compound & symmetry & case & functional & remark & result & lab value \\
\hline
InAlPAs & P-4m2 & neutral Al-on-As antisite, 32-atom cell & HSE06 & doubtful & calculated largest energy gap near the Fermi level 0.555 eV & - \\
Pb$_{4}$S$_{3}$Te & Cm, monoclinic & - & rVV10 & - & calculated largest energy gap near the Fermi level 0.384 eV; calculated occupied-unoccupied gap 0.384 eV & - \\
thortveitite (Sc$_{2}$Si$_{2}$O$_{7}$) & C2/m, monoclinic & - & TPSS & - & calculated largest energy gap near the Fermi level 4.592 eV; calculated occupied-unoccupied gap 4.592 eV & - \\
Cu$_{2}$SO$_{5}$ & C2/m, monoclinic & P substitutional on O (site 3 of 4), 1 out of 20 & CAM-B3LYP & - & calculated largest energy gap near the Fermi level 4.930 eV; calculated occupied-unoccupied gap 4.930 eV; total magnetic moment per cell 5 μB; maximum spin magnetic moment on a single atom 0.778 μB & - \\
HgZn2S2Se & P3m1 & neutral Zn vacancy (site 1 of 4), 36-atom cell & LDA & - & calculated largest energy gap near the Fermi level 0.205 eV; calculated occupied-unoccupied gap 0.000 eV & - \\
SrRu$_{2}$O$_{6}$ & P-31m, trigonal & Ir substitutional on Ru, 1 out of 6 & HSE06 & doubtful: the cells may be in different spin or electronic states, so their differences needn't come from the stated change & calculated largest energy gap near the Fermi level 1.823 eV & undoped SrRu2O6 (P-31m): band gap 0.4 eV (single crystal, 10 K, Ru L3 RIXS) \\
Rb$_{2}$AgCoCl$_{6}$ & Fm-3m, cubic & - & r2SCAN+rVV10 & - & calculated largest energy gap near the Fermi level 1.172 eV; calculated occupied-unoccupied gap 1.172 eV & - \\
Cu2CdSnTe4 & I-42m & Ni substituting for Cu, 1 in 8 & HSE06 & - & calculated largest energy gap near the Fermi level 0.521 eV; calculated occupied-unoccupied gap 0.521 eV; maximum spin magnetic moment on a single atom 0.922 μB & - \\
Pb$_{3}$O$_{4}$ & Pbam, orthorhombic & - & HSE06 & - & calculated largest energy gap near the Fermi level 2.040 eV; calculated occupied-unoccupied gap 2.040 eV & Pb3O4 (red lead, P42/mbc): band gap 2.14 eV \\
Cd3SeTe2 & Cc & P substituting for Se, 1 in 6 & HSE06 & - & calculated largest energy gap near the Fermi level 1.346 eV; calculated occupied-unoccupied gap 0.000 eV & - \\
Ga2AlN3 & Cc & C substituting for N (site 2 of 3), 1 in 24 & HSE06 & - & calculated largest energy gap near the Fermi level 2.269 eV; calculated occupied-unoccupied gap 1.109 eV; total magnetic moment per cell 1 μB; maximum spin magnetic moment on a single atom 0.444 μB & Ga2AlN3 (alloy, P63mc): band gap 4.09 eV (film, photoluminescence peak) \\
3R β-CuCNS & R3m, rhombohedral & Te substitutional on Cu, 1 out of 8 & HSE06 & - & calculated largest energy gap near the Fermi level 1.343 eV; calculated occupied-unoccupied gap 1.173 eV; total magnetic moment per cell 1 μB & undoped CuCNS (beta, hexagonal (rhombohedral), R3m): band gap 3.6 eV (powder, UV-visible absorption) \\